DFT (PBEsol) predicts that CsSr2BiO5 (space group Immm) has a volume of 17.5 Å³/atom.
rev-vdW-DF2 gives In2Ga4SeS5 (space group Cm) a volume of 24.0 Å³/atom.
r2SCAN+D3(BJ) gives HfV3N4 (space group Pm-3m) a volume of 9.4 Å³/atom.
DFT (PBEsol) gives ZrCd (space group P4/nmm) a volume of 21.0 Å³/atom.
SevenNet-l3i5 (machine-learned potential) predicts that La6PAs5 (space group C2/m) has a volume of 29.3 Å³/atom.
DFT (PBEsol) predicts that Na2PtS2 (space group Cmc2_1) has a volume of 19.9 Å³/atom.
vdW-DF3-opt2 predicts that TaVP2O10 (space group P4mm) has a volume of 11.7 Å³/atom.
DFT (r2SCAN) gives Sn2TiPtS4Te4 (space group Cm) a volume of 26.8 Å³/atom.
PET-MAD-S 1.6 (machine-learned potential) predicts that Cs2HfCl4Br2 (space group C2/m) has a volume of 32.6 Å³/atom.
DFT (PBEsol) gives Y2Fe2Ga (space group P2/m) a volume of 18.7 Å³/atom.
DFT (r2SCAN) predicts that Pt5Cu (space group C2/m) has a volume of 14.7 Å³/atom.
SevenNet-0 (machine-learned potential) predicts that Hf2TaGe2 (space group P4/mbm) has a volume of 18.1 Å³/atom.
DFT (PBEsol) predicts that Sn2Ge5C (space group P1) has a volume of 22.1 Å³/atom.
DFT (r2SCAN) predicts that PdNi5 (space group P-6m2) has a volume of 11.5 Å³/atom.
DFT (PBEsol) predicts that Mn2FePdCo2 (space group P4mm) has a volume of 12.1 Å³/atom.
PET-OMat-S (machine-learned potential) predicts that ScAuIn (space group P-62m) has a volume of 20.9 Å³/atom.
WC predicts that Li2Pb2S3 (space group C2/m) has a volume of 22.3 Å³/atom.
PET-OMat-S (machine-learned potential) predicts that Ti3VRu8Ni4 (space group I4/mmm) has a volume of 13.3 Å³/atom.
DFT (PBEsol) predicts that HfMoSi (space group P-62m) has a volume of 16.1 Å³/atom.
Experiment gives USi3 (Pm-3m) a volume of 16.44 Å³/atom (diffraction). DFT (PBEsol) predicts that uranium trisilicide (USi3) (space group Pm-3m) has a volume of 15.8 Å³/atom.
r2SCAN+rVV10 gives Sc2PtNiZn4 (space group Amm2) a volume of 15.9 Å³/atom.
PET-OMat-S (machine-learned potential) gives ZrTa5NiGe2 (space group Amm2) a volume of 17.2 Å³/atom.
DFT (r2SCAN) predicts that Mg2Pt5As2 (space group P4/mmm) has a volume of 16.7 Å³/atom.
EAM (force field) predicts that CoCu5Al (space group R3m) has a volume of 12.4 Å³/atom.